{"formula": "Hf3S5Te", "sg": "P31m", "xc": "optB88-vdW", "theoretical largest gap near E_F [eV]": 0.779, "theoretical energy gap between occupied and unoccupied states [eV]": 0.779}
{"formula": "ScInTe3", "sg": "Cc", "case": "point defect Y_{Sc}, 1-in-6 replacement", "xc": "HSE06 hybrid DFT", "theoretical largest gap near E_F [eV]": 1.190, "theoretical energy gap between occupied and unoccupied states [eV]": 1.190}
{"formula": "Cd4S3Te", "sg": "P-4m2", "case": "neutral point defect V_{Te}, 32-atom supercell", "xc": "HISS", "theoretical largest gap near E_F [eV]": 1.800, "theoretical energy gap between occupied and unoccupied states [eV]": 1.800}
{"formula": "MgFe2P2O8", "sg": "P1", "case": "neutral point defect V_{O} (site 7 of 8), 26-atom supercell", "xc": "r2SCANh", "remark": "doubtful", "theoretical largest gap near E_F [eV]": 1.748, "theoretical energy gap between occupied and unoccupied states [eV]": 1.748}
{"formula": "SrHN", "sg": "Cmcm", "case": "point defect O_{N}, 1-in-16 replacement", "xc": "HSE06 hybrid DFT", "theoretical largest gap near E_F [eV]": 2.066, "theoretical energy gap between occupied and unoccupied states [eV]": 0.000}
{"formula": "lanarkite-type dilead molybdate", "xc": "HSE06 hybrid DFT", "theoretical largest gap near E_F [eV]": 4.072, "theoretical energy gap between occupied and unoccupied states [eV]": 4.072, "observed": "band gap = 4.25 eV (single crystal, optical absorption edge)"}
{"formula": "wurtzite-stannite MgCu2SiS4", "case": "point defect Se_{Si}, 1-in-4 replacement", "xc": "B1WC", "theoretical largest gap near E_F [eV]": 1.805, "theoretical energy gap between occupied and unoccupied states [eV]": 1.805, "observed": "undoped MgCu2SiS4 (Pmn21): optical gap = 3.2 eV (at an unstated temperature, by diffuse reflectance)"}
{"formula": "Cd4SiSe6", "sg": "Cc", "xc": "HSE06 hybrid DFT", "theoretical largest gap near E_F [eV]": 1.797, "theoretical energy gap between occupied and unoccupied states [eV]": 1.797, "observed": "band gap = 1.95 eV (monoclinic)"}